DFT results

Compound  Symmetry  Functional  Remark  Computed VBM–CBM gap [eV]  measured
Y2TaReN6  R3  r²SCAN  -  1.58  -
PbBi6Te10  R-3m  HSE  -  0.84  -
SrCuSeF  P4/nmm  r2SCAN+rVV10  -  1.80  SrCuSeF (P4/nmm): band gap 2.8 eV (film, UV-vis-NIR optical transmission)
NdSmMg2Ag4  P4/mmm  GGA-PBE  4f levels left out  0.00  -